[r2SCAN meta-GGA] Er2SnSb2 (P4/nmm): cell volume per atom = 27.7 Å3/atom
[r2SCAN meta-GGA] Lu4Mn (P-3m1): cell volume per atom = 26.5 Å3/atom
[r2SCAN+rVV10] Li2AuCl3 (C2/m): cell volume per atom = 21.9 Å3/atom
[r2SCAN+rVV10] Na2NiO2 (Immm), no spin: cell volume per atom = 11.2 Å3/atom; vs experiment: Na2NiO2 (Cmc21): volume 11.84 Å³/atom (diffraction)
[rev-vdW-DF2] IrSeI (C2/m): cell volume per atom = 25.1 Å3/atom
[r2SCAN meta-GGA] Hf3Ta3NiGa2 (P-62m): cell volume per atom = 17.8 Å3/atom
[vdW-DF3-opt2] β-mercuric iodide: cell volume per atom = 38.6 Å3/atom; vs experiment: volume 40.75 Å³/atom (diffraction)
[r2SCAN meta-GGA] LiBeAlF6 (P1): cell volume per atom = 10.2 Å3/atom
[r2SCANh] Mg2OsH4 (Cmcm): cell volume per atom = 10.1 Å3/atom
[r2SCAN0] Cs7Rb(PF6)8 (R-3): cell volume per atom = 16.4 Å3/atom
[HSE06 hybrid DFT] sodium fluoride (R3m): cell volume per atom = 12.5 Å3/atom; vs experiment: NaF (Fm-3m): volume 12.49 Å³/atom (341 K, diffraction)
[r2SCAN+rVV10] RbMn2ScTe4 (Cmme): cell volume per atom = 37.4 Å3/atom
[DFT (PBE)] Ni3SnSi2 (Cmc21): cell volume per atom = 14.2 Å3/atom
[r2SCAN meta-GGA] BaAg2 (P6/mmm): cell volume per atom = 29.8 Å3/atom; vs experiment: BaAg2 (Imma): volume 27.99 Å³/atom (293 K, diffraction)
[r2SCAN meta-GGA] Eu2ZrNb2O10 (I4_1/a): cell volume per atom = 12.4 Å3/atom
[HSE06+D3] BePtBr4 (C2/c): cell volume per atom = 25.7 Å3/atom
[r2SCAN meta-GGA] B2 VRu (Pm-3m), no spin: cell volume per atom = 13.3 Å3/atom; vs experiment: VRu (Pm-3m): volume 13.37 Å³/atom (diffraction)
[r2SCAN+rVV10] CaSiO(OH)3Cl (P1): cell volume per atom = 12.0 Å3/atom
[r2SCAN+U] YBiMn2O6 (R3): cell volume per atom = 11.9 Å3/atom
[DFT (PBE)] iron(II) molybdate (F-43m): cell volume per atom = 25.8 Å3/atom
[r2SCAN+U] Ba2CoFeO6 (I4/mmm): cell volume per atom = 12.7 Å3/atom
[HSE06 hybrid DFT] Li2FeO3 (Fddd): cell volume per atom = 8.5 Å3/atom
[r2SCAN meta-GGA] ScHfOs2Ir6 (Amm2), spin-restricted: cell volume per atom = 15.0 Å3/atom
[r2SCAN+rVV10] Cs3Na2Au3S4 (P2/m): cell volume per atom = 31.1 Å3/atom